Computed values

HISS+SOC gives Ti2Ir [I4/mmm] a volume of 15.0 Å³/atom.

GGA-PBEsol predicts that Ru2HfSb [#123] has a volume of 16.4 Å³/atom.

HSE06+D3(BJ) gives Sn3TiS4Se4 [#156] a volume of 22.5 Å³/atom.

HSE predicts that Ta4CN3 [#10] has a volume of 10.6 Å³/atom.

HSE predicts that Ir2MoTi3 [#65] (ε_biax = -0.5% in the (001) plane) has a volume of 14.7 Å³/atom.

rVV10 predicts that MgGe2I6 [#12] has a volume of 36.1 Å³/atom.

PET-MAD-S 1.6 (machine-learned potential) predicts that ordered Rb0.5K0.5CdCl2Br [#139] has a volume of 29.8 Å³/atom.

MACE-MPA-0 (machine-learned potential) gives Hf4Mo [I4/m] a volume of 20.9 Å³/atom.

PET-OMat-S (machine-learned potential) predicts that SnFeF6 [#148] has a volume of 15.1 Å³/atom. In experiments on it, the volume is 14.09 Å³/atom (diffraction).

PET-MAD-S 1.6 (machine-learned potential) predicts that ordered In0.8Ga0.2P0.8Sb0.2 [#44] has a volume of 26.2 Å³/atom.

SevenNet-l3i5 (machine-learned potential) gives pyrite-type GeN2 [Pa-3] a volume of 9.0 Å³/atom.

vdW-DF3-opt2 predicts that 1T-ZrS2 has a volume of 22.2 Å³/atom.

GGA-PBEsol predicts that Li2RbH3 [#71] has a volume of 12.8 Å³/atom.

GGA-PBEsol gives Ni2RhTi [#139] (under an applied pressure of 4.5 GPa) a volume of 12.0 Å³/atom.

PET-MAD-S 1.6 (machine-learned potential) predicts that TiHfCSi [#31] (remark: doubtful: it relaxed to a cell whose proportions differ from the given one's by over 8%) has a volume of 14.8 Å³/atom.

PET-OMAD-S (machine-learned potential) predicts that W3PN2 [#155] has a volume of 11.7 Å³/atom.